DFT results

GGA-PBE gives TaNbN2 (space group P-6, no. 174) (uniaxial strain ε = +3% along [0001]) a theoretical band gap of 0.00 eV. optB88-vdW gives VWGe2Si2 (space group P4/mmm, no. 123) (+1% (001) biaxial strain) a volume of 14.8 Å³/atom. vdW-DF-cx gives wurtzite CdS (space group P63mc) a volume of 25.3 Å³/atom. In the lab, it shows a volume of 25.12 Å³/atom (diffraction). vdW-DF-C09 gives Ti6AlSiC4 (space group P-6m2, no. 187) a density of states within about 0.4 eV of the Fermi level of 0.308 states/eV per atom. GFN1-xTB (tight binding) predicts that Mo4Se4TeS3 (space group Cm, no. 8) (uniaxial strain ε = +2% along [100]) (remark: doubtful) has a hole mass (harmonic mean over directions) of 1.664 m_e. WC predicts that Zr2TaN3 (space group P-3m1, no. 164) has a formation energy of -1.88 eV/atom. GGA-PBEsol gives MoFe2Al (space group I4/mmm, no. 139) (+1.5% (001) biaxial strain) a density of states within about 0.4 eV of the Fermi level of 0.678 states/eV per atom, a largest spin moment on one atom of 1.081 μB, an energy relative to the unstrained cell of 6.052 meV/atom and a mean in-plane stress, positive in tension of 5.544 GPa. GGA-PBE predicts that W2Mo (space group Fmmm, no. 69) (uniaxial strain ε = +3% along [100]) has a volume of 16.3 Å³/atom.